Computed values

MgZnSSe (R3m) (+1% biaxial strain in the (10-10) plane) was studied in AM05, where its calculated minimum vertical band gap equals 2.001 eV.
orthorhombic SiS2 (-4.5% biaxial strain in the (010) plane) was studied in RS-DDH, where its calculated minimum vertical band gap equals 5.162 eV.
Within r²SCANh, Cd3HgSe4 (Pmm2) is found to have a calculated minimum vertical band gap of 1.054 eV.
the hafnium zirconium sulfide HfZrS4 (P-3m1, no. 164) was studied in HISS+SOC, where its calculated minimum vertical band gap equals 2.788 eV and its directional harmonic mean hole mass ⟨1/m_h*⟩⁻¹ equals 0.781 mₑ.
Within HSE06+D3(BJ), C28H22O2S4 (P2_1/c, no. 14) (at 2 GPa) is found to have a calculated minimum vertical band gap of 1.865 eV.
ZnSb2O6 (C2/m, no. 12) was studied in HSE06, where its calculated minimum vertical band gap equals 2.581 eV. Experiment gives ZnSb2O6 (P42/mnm) a band gap of 3.35 eV (powder, UV-vis diffuse reflectance).
Within PBEsol, CaZrSeO6 (P312, no. 149) is found to have a calculated minimum vertical band gap of 2.133 eV.
Within HSE06+D3, the hafnium tin sulfide HfSnS4 (C2/m, no. 12) (+1.5% biaxial strain in the (100) plane) is found to have a calculated minimum vertical band gap of 1.516 eV, a strain energy of 4.862 meV atom⁻¹ and a mean in-plane stress (negative in compression) of 2.215 GPa.
Within HSE06, the barium strontium bismuth oxide BaSrBi4O12 (C2/m, no. 12) (+1.6% biaxial strain in the (001) plane, other dimensions held) is found to have a calculated minimum vertical band gap of 2.611 eV.
Within r²SCANh, Sc4N2Te3 (Pnma, no. 62) (+1.5% uniaxial strain along [100]) is found to have a calculated minimum vertical band gap of 1.855 eV.
A-La2O3 (+2% uniaxial strain along [11-20]) was studied in WC, where its calculated minimum vertical band gap equals 3.865 eV. As measured, La2O3 (C-form, Ia-3) has an optical gap of 5.6 eV (film, onset of strong absorption, UV absorption edge).
Within PBEsol+D3, the magnesium zinc tin oxide Mg2ZnSn3O6 (Cm, no. 8) is found to have a calculated minimum vertical band gap of 1.653 eV.
CaRhO6Br (P312, no. 149) was studied in LAK, where its calculated minimum vertical band gap equals 1.780 eV.
Within B3LYP, Cd4Te3Se (P-43m, no. 215) (+1.6% biaxial strain in the (001) plane, other dimensions held) is found to have a calculated minimum vertical band gap of 1.528 eV.
Within HSE06+D3(BJ), Au2As2SeS (Pc, no. 7) is found to have a calculated minimum vertical band gap of 1.135 eV.
Within HSE06, the calcium tungsten oxide CaWO4 (R-3m, no. 166) (on the lattice of CaUO4) is found to have a calculated minimum vertical band gap of 2.998 eV.
Within PBEsol, wurtzite ZnTe (P63mc) is found to have a calculated minimum vertical band gap of 1.266 eV. Experiment gives ZnTe (P63mc) a band gap of 2.3 eV (nanostructure, micro-photoluminescence of single nanowires at room temperature).
Within rev-vdW-DF2, PbBi2Te2Se2 (P2/m, no. 10) (-3% uniaxial strain along [100]) is found to have a calculated minimum vertical band gap of 0.212 eV.
SO2 (Aea2, no. 41) (+2% uniaxial strain along [010]) was studied in B1WC, where its calculated minimum vertical band gap equals 4.994 eV.
Within LDA, C3H9ClSi (P2_1/m, no. 11) (at 1 GPa) is found to have a calculated minimum vertical band gap of 5.715 eV.
Within MGGAC, AlIn3Ga4P6Sb2 (Pm) is found to have a calculated minimum vertical band gap of 0.690 eV.
the tin lead silicide SnPb2Si13 (P-42m, no. 111) was studied in HSE06, where its calculated minimum vertical band gap equals 0.227 eV.
CaLaAuSSe2 (Cmcm, no. 63) was studied in HSE06, where its calculated minimum vertical band gap equals 1.931 eV.
BeMg2SeTe2 (Imm2, no. 44) was studied in LDA, where its calculated minimum vertical band gap equals 1.703 eV.
Within HSE06+D3, C5H13Cl3N2Zn (P21) is found to have a calculated minimum vertical band gap of 6.698 eV.
Within HSE06+D3(BJ), C10H18Br2N4S2Sn (P-1, no. 2) (+2.4% uniaxial strain along [010], other dimensions held) (remark: doubtful: the cells may differ in a second way, such as a distortion that only some of them made, so their differences needn't come from the stated change) is found to have a calculated minimum vertical band gap of 4.624 eV.
chloranil (C6Cl4O2) (at 3 GPa) was studied in HSE06+D3(BJ), where its calculated minimum vertical band gap equals 2.335 eV and its directional harmonic mean hole mass ⟨1/m_h*⟩⁻¹ equals 1.887 mₑ.
alpha-SrSiO3 (C2/c) was studied in HSE06, where its calculated minimum vertical band gap equals 6.478 eV.
Within HSE06, CsHgTlCl6 (P312) is found to have a calculated minimum vertical band gap of 3.428 eV, an elastic stiffness constant C11 of 25.36 GPa, an elastic stiffness constant C12 of 18.88 GPa, an elastic stiffness constant C13 of 9.39 GPa, an elastic stiffness constant C33 of 14.18 GPa and an elastic stiffness constant C44 of 4.74 GPa.
Cs2InBiBr6 (Fm-3m) (-2% biaxial strain in the (001) plane) was studied in WC, where its calculated minimum vertical band gap equals 0.532 eV.
alpha-GeSe (+3% biaxial strain in the (001) plane) was studied in PBEsol0, where its calculated minimum vertical band gap equals 2.143 eV. As measured, unstrained GeSe (Pnma) has a smallest direct gap of 1.15 eV (single crystal, room-temperature absorption).
CaMoO4 (P4/nbm) was studied in MS-PBEl, where its calculated minimum vertical band gap equals 3.353 eV. Measurements on CaMoO4 (tetragonal scheelite, I41/a) find a band gap of 3.79 eV (powder, UV-vis diffuse reflectance).